Simulation summary

DFT (r2SCAN) predicts that FeZn₂ (Cmcm, orthorhombic) has a magnetization of 0.76 T and a spin polarization at E_F of -10 %.

DFT (r2SCAN) gives Ag₂Ba₅Ga (I4/mcm, tetragonal) a magnetization of 0.014 T and a spin polarization at E_F of 9 %.

DFT (r2SCAN) gives In₂O₇Rh₂ (Fd-3m, cubic) a magnetization of 0.19 T and a spin polarization at E_F of -100 %.

r2SCAN+U gives Ce3HfO7 (Cmcm) a magnetization of 0.15 T and a spin polarization at E_F of 100 %.

DFT (r2SCAN) predicts that silver hexacyanoferrate(III) (P-31m, trigonal) has a magnetization of 0.041 T.

DFT (r2SCAN) gives Ti5NbSb2 (P-4m2) a magnetization of 0.36 T and a spin polarization at E_F of -10 %.

r2SCAN+U predicts that Fr₂O₁₄Pu₃Te₂ (P-1, triclinic) has a magnetization of 0.17 T.

DFT (r2SCAN) predicts that ScMn3B2 (P6/mmm) has a magnetization of 1.05 T and a spin polarization at E_F of -3 %.

DFT (r2SCAN) predicts that FePt₅Rh₂ (Fmmm, orthorhombic) has a magnetization of 0.71 T and a spin polarization at E_F of -8 %.

r2SCAN+rVV10 predicts that Ag3ZrCl8 (C222) has a magnetization of 0.014 T and a spin polarization at E_F of -56 %.

DFT (r2SCAN) predicts that CsEu(SeO4)2 (R-3) has a magnetization of 0.31 T.

DFT (r2SCAN) predicts that BiRh₂Sc (Fm-3m, cubic) has a magnetization of 0.11 T and a spin polarization at E_F of -53 %.

DFT (r2SCAN) gives MoNbNi₁₄ (P4/mmm, tetragonal) a magnetization of 0.26 T and a spin polarization at E_F of -78 %.

Experimentally, Fe2Sc (P63/mmc) has a net moment of 0.967 μB/atom (at 4.2 K, by magnetometry). DFT (r2SCAN) predicts that C14 Fe₂Sc has a magnetization of 0.91 T and a spin polarization at E_F of -50 %.

r2SCAN+rVV10 predicts that C₂₄H₃₂N₂NiO₁₀ (P-1, triclinic) has a magnetization of 0.039 T.

r2SCAN+U gives CaF₆LiMo (P4₂nm, tetragonal) a magnetization of 0.29 T.